{"compound": "YCl3", "space_group": "Pmmn", "method": "mBJ", "median of the energy distribution of optical transitions [eV]": 10.41}
{"compound": "Rh", "system": "+1% biaxial strain in the (110) plane", "method": "r²SCAN", "atomic volume [A^3/atom]": 13.9, "expt.": "unstrained Rh (Fm-3m): volume = 13.75 Å³/atom (diffraction)"}
{"compound": "SiSn", "space_group": "P-3m1", "system": "-1% uniaxial strain along [11-20]", "method": "PBE0", "remark": "doubtful", "computed E_gap [eV]": 1.44}
{"compound": "cubic CdSe", "space_group": "F-43m", "method": "PBEsol", "effective mass of electrons [m_0]": 0.05, "expt.": "CdSe (F-43m): electron mass = 0.119 m_e (film, doped, 10.5 nm, 4.2 K, cyclotron resonance)"}
{"compound": "Au7Pt", "space_group": "I4/mmm", "method": "PET-OMat-S (machine-learned potential)", "Voigt–Reuss–Hill shear modulus [GPa]": 12.00, "polycrystalline Young's modulus (Hill) [GPa]": 35.05, "second-order elastic constant C11 [GPa]": 163.1, "second-order elastic constant C12 [GPa]": 133.6, "second-order elastic constant C13 [GPa]": 148.7, "second-order elastic constant C33 [GPa]": 154.6}
{"compound": "Co9AuSn2", "space_group": "P-3m1", "method": "HSE06", "remark": "doubtful: the cells may be in different spin or electronic states, so their differences needn't come from the stated change", "magnetization M [μ_B/atom]": 1.45}
{"compound": "W3Pt", "space_group": "Pm-3n", "method": "LDA", "average DOS within approximately ±0.2 eV of the Fermi level [states/eV per atom]": 0.870}
{"compound": "NpSn3", "space_group": "Pm-3m", "system": "+1.5% biaxial strain in the (001) plane", "method": "PET-OMat-S (machine-learned potential)", "energy relative to the unstrained structure [meV/atom]": 0.658, "mean in-plane stress σ∥ (positive = tensile) [GPa]": 0.418}
{"compound": "RbCdInCl6", "space_group": "P312", "method": "r²SCAN", "Voigt–Reuss–Hill shear modulus [GPa]": 6.71, "polycrystalline Young's modulus (Hill) [GPa]": 17.79, "second-order elastic constant C11 [GPa]": 36.49, "second-order elastic constant C12 [GPa]": 19.11, "second-order elastic constant C13 [GPa]": 12.28}
{"compound": "Tl2WBr6", "space_group": "Fm-3m", "method": "SCAN", "computed E_gap [eV]": 0.00}
{"compound": "BaAg2MnO4", "space_group": "I222", "method": "PBEsol", "largest on-site spin moment [μ_B]": 2.525, "average DOS within approximately ±0.2 eV of the Fermi level [states/eV per atom]": 0.237, "spin polarization near the Fermi level [%]": 99.07}
{"compound": "Ga4AlP2As3", "space_group": "Imm2", "system": "-2.4% biaxial strain in the (010) plane", "method": "r²SCAN", "unit-cell edge length a [angstrom]": 3.855, "b-axis length [angstrom]": 4.008, "unit cell dimension c [angstrom]": 27.20, "mass density [g/cm³]": 4.684, "average nearest-neighbor distance ⟨dNN⟩ [angstrom]": 2.375, "shortest Ga nearest-neighbour distance [angstrom]": 2.343}
{"compound": "Hf", "space_group": "R-3m", "method": "PET-MAD-S 1.6 (machine-learned potential)", "atomic volume [A^3/atom]": 22.5, "expt.": "Hf (P63/mmc): volume = 22.38 Å³/atom (diffraction)"}
{"compound": "GeSe", "space_group": "P6_3/mmc", "system": "-2.4% biaxial strain in the (10-10) plane", "method": "LDA", "atomic volume [A^3/atom]": 20.8, "expt.": "unstrained GeSe (Pnma): volume = 22.91 Å³/atom (diffraction)"}
{"compound": "Ba5Bi2OTe", "space_group": "P4/mmm", "method": "r²SCAN", "atomic volume [A^3/atom]": 39.5}
{"compound": "LiBiO2", "space_group": "P2_1/m", "method": "rev-vdW-DF2", "atomic volume [A^3/atom]": 14.7, "expt.": "LiBiO2 (Ibam): volume = 14.51 Å³/atom (diffraction)"}